Computed values

LiI (P63/mmc); rev-vdW-DF2; elastic Debye temperature: 194.5 K; vs experiment: LiI (Fm-3m): Debye temperature = 200.5 K (calorimetric, low-temperature heat capacity)
MgSnCl6 (P312); DFT (PBEsol); elastic Debye temperature: 283.0 K
TaSbO5 (Pmc21); DFT (PBEsol); elastic Debye temperature: 423.6 K
TlZnSbBr6 (P312), on the lattice of TlCdSbBr6; DFT (PBEsol); elastic Debye temperature: 114.0 K
Ca2SnN2 (C2/m); HSE06 hybrid DFT; elastic Debye temperature: 451.7 K
AgInSiSe4 (I-4); r2SCAN meta-GGA; elastic Debye temperature: 210.4 K
Ta2FeZn (P4/mmm); r2SCAN meta-GGA; elastic Debye temperature: 334.4 K
Hf6MoCu (Pmmm), on the lattice of Ti6MoCu; DFT (PBEsol); elastic Debye temperature: 301.2 K